Simulation summary

Task: estimate the r²SCAN+rVV10 result for As2OS2 in #2.
Answer: formation energy -0.48 eV/atom

Task: estimate the r2SCAN result for SiO2 in #74.
Answer: cell volume per atom 18.5 Å³/atom
Measurements on SiO2 (P3121) find a volume of 12.58 Å³/atom (diffraction).

Q: What does r2SCAN give for Li15Ge4 in I-43d?
A: The mean Bader charge on lithium atoms is 0.84 e and the mean Bader charge on germanium atoms is -3.16 e.

Task: estimate the HSE06 result for C16H12Cu2HgI4N2S in C2/c.
Answer: calculated electronic band gap 2.45 eV

Q: What does r²SCAN+rVV10 give for Ba2GeSe4 in #11?
A: The number of electrons in occupied 5p states per Ba atom is 6.0, the centre of gravity of the occupied Ba 5p states with respect to the top of the valence band is -12.57 eV, the number of electrons in occupied 4s states per Ge atom is 1.2, the centre of gravity of the occupied Ge 4s states with respect to the top of the valence band is -9.56 eV, the number of electrons in occupied 4p states per Ge atom is 2.4 and the number of electrons in occupied 4p states per Se atom is 4.9.

Task: estimate the r2SCAN result for CaLa3In2 in Pmma.
Answer: nearest-neighbour La–La distance 3.17 Å, d_NN(La–In) 3.22 Å and nearest-neighbour Ca–Ca distance 3.54 Å

Task: estimate the r²SCAN+rVV10 result for AgInBi2 in P4/mmm.
Answer: density of states at the Fermi energy including spin-orbit interaction 0.37 per eV per atom

Q: What does r²SCAN+U+rVV10 give for CsNa2TiBr6 in #1?
A: The d_NN(Ti–Br) is 2.60 Å, the d_NN(Na–Br) is 2.87 Å and the d_NN(Cs–Br) is 3.42 Å.

Task: estimate the r²SCAN+rVV10 result for Na2TlHoI6 in R3.
Answer: d_NN(Ho–I) 3.01 Å, d_NN(Na–I) 3.13 Å and d_NN(Tl–I) 3.36 Å

Task: estimate the r²SCAN+U result for CoSi(BO3)2 in #148.
Answer: electron effective mass in the ab plane 20 m0 and electron mass parallel to the c-axis 48 m0

Q: What does r2SCAN give for Ni5Ir4Si4 in #87?
A: The silicon electric field gradient (V_zz) is 2.79 ×10²¹ V/m² and the (V_xx − V_yy)/V_zz at the Si site is 0.10.

Q: What does HSE06 give for RbSb2S4 in #2?
A: The calculated minimum vertical gap between the valence and conduction bands is 2.33 eV, the calculated band-gap energy (incl. SOC) is 1.87 eV and the calculated smallest direct gap including spin–orbit coupling (SOC) is 2.31 eV.